Computed values

tetragonal AgAlSe2 in P-4m2, tetragonal, Ga-for-Al substitution, 1 in 8 by DFT (r2SCAN) -> computed widest gap near the Fermi level 1.160 eV, computed gap between filled and empty levels 1.160 eV [measured: undoped AgAlSe2 (I-42d): band gap 2.7 eV (powder, diffuse reflectance)]